In2TeSe (Cm) (-0.8% uniaxial strain along [100]) was studied in PBE+D3(BJ), where its average volume per atom equals 32.3 Å^3/atom.

Within PET-OMat-S (machine-learned potential), In4Ga4As7Sb (Amm2) is found to have an average volume per atom of 27.5 Å^3/atom.

Within MACE-MPA-0 (machine-learned potential), ScCrH2 (Pmmm) (+2% uniaxial strain along [001]) is found to have an average volume per atom of 10.5 Å^3/atom.

Within PBEsol, w-aluminum nitride (-2% biaxial strain in the (0001) plane) is found to have an average volume per atom of 10.2 Å^3/atom. Measurements on unstrained AlN (P63mc) find a volume of 10.43 Å³/atom (diffraction).

Within LDA, cubic perovskite lead metastannate (Pm-3m) is found to have an average volume per atom of 13.1 Å^3/atom. In the lab, PbSnO3 (Fd-3m) shows a volume of 15.39 Å³/atom (diffraction).

Al3PAsSb (P3m1) was studied in PBEsol, where its average volume per atom equals 24.0 Å^3/atom.

Within PET-OMat-S (machine-learned potential), Ga5AlN6 (P31m) (+3% biaxial strain in the (0001) plane) is found to have an average volume per atom of 12.1 Å^3/atom.

Cd2AsCl (R3m) (+1.6% biaxial strain in the (0001) plane) was studied in PBEsol, where its average volume per atom equals 29.1 Å^3/atom.

Within PET-OMat-S (machine-learned potential), Ti2CN (Cmmm) is found to have an average volume per atom of 9.9 Å^3/atom.

Within PET-MAD-S 1.6 (machine-learned potential), Nb2AsP (Imm2) (+0.5% biaxial strain in the (001) plane) is found to have an average volume per atom of 16.8 Å^3/atom.

Nb3MoRu5Co3 (Pmm2) was studied in PBE, where its average volume per atom equals 14.1 Å^3/atom.

Within PBEsol, Ni4SiGe3 (Pm) (-2% uniaxial strain along [010]) is found to have an average volume per atom of 12.7 Å^3/atom.

Rb2PbClF6 (Fm-3m) was studied in PET-MAD-S 1.6 (machine-learned potential), where its average volume per atom equals 21.8 Å^3/atom.

Rb2AgMnF6 (Fm-3m) (+1.6% uniaxial strain along [111]) was studied in PBEsol, where its average volume per atom equals 15.8 Å^3/atom.

BaGd (Pm-3m) was studied in LDA, where its average volume per atom equals 38.5 Å^3/atom.

Within PET-OMAD-S (machine-learned potential), In2Ga3Sc3N8 (Pm) is found to have an average volume per atom of 13.4 Å^3/atom.

Within EDIP (force field), hexagonal diamond silicon is found to have an average volume per atom of 20.0 Å^3/atom. In the lab, Si (Fd-3m) shows a volume of 20.02 Å³/atom (diffraction).

Cd2Si2P3I3 (Cm) (at 2 GPa) was studied in rev-vdW-DF2, where its average volume per atom equals 23.5 Å^3/atom.

ZrTiSi4 (F222) was studied in PBE, where its average volume per atom equals 15.5 Å^3/atom.

Within EAM (force field), TiWAl2Co2 (Imm2) (remark: doubtful: it relaxed to a cell whose proportions differ from the given one's by over 8%) is found to have an average volume per atom of 14.7 Å^3/atom.

La2PtAgGe2 (P-6m2) was studied in PET-OMAD-S (machine-learned potential), where its average volume per atom equals 22.5 Å^3/atom.

InGaP2 (P3m1) was studied in MACE-MPA-0 (machine-learned potential), where its average volume per atom equals 23.8 Å^3/atom.

ZrW3Si4 (Pmm2) was studied in PET-OMAD-S (machine-learned potential) (remark: doubtful: it relaxed to a cell whose proportions differ from the given one's by over 8%), where its average volume per atom equals 15.5 Å^3/atom.

Within SevenNet-0 (machine-learned potential), Ni2GeSi (P21/m) (+2% biaxial strain in the (001) plane) is found to have an average volume per atom of 13.0 Å^3/atom.